Measurements on CsN2Ta (Fd-3m) find a band gap of 2.2 eV (powder, diffuse reflectance). CsN<sub>2</sub>Ta [No. 122] was studied in DD-r²SCANH with spin-orbit coupling, where its computed band gap equals 3.60 eV.

O<sub>9</sub>P<sub>3</sub>Sc [No. 2] was studied in HSE06, where its computed least direct gap equals 7.55 eV.

the AlO<sub>4</sub>Ta(001) surface [No. 12] was studied in r²SCAN+rVV10, where its ionization potential equals 7.18 eV.

Interstitial Br in danburite (B<sub>2</sub>CaO<sub>8</sub>Si<sub>2</sub>) was studied in the study of a defect (r²SCAN, against HSE06's band edges), where its defect's formation energy in mid-gap, under the growth that favours it equals 4.90 eV and its interstitial's formation energy in mid-gap, from its element equals 3.82 eV.

B<sub>2</sub>C<sub>8</sub>N<sub>8</sub>Zn [No. 164] was studied in r²SCAN+rVV10, where its formation energy equals 0.21 eV/atom.

Within r2SCAN, the Cu<sub>2</sub>GaLa<sub>2</sub>(112) surface [No. 71] is found to have a work function of 3.16 eV.

GaPSr [No. 129] was studied in HSE06, where its computed band gap equals 0.00 eV.

NiRhTe<sub>4</sub> [No. 12] was studied in r2SCAN, where its magnetic moment equals 0.00 μB/atom.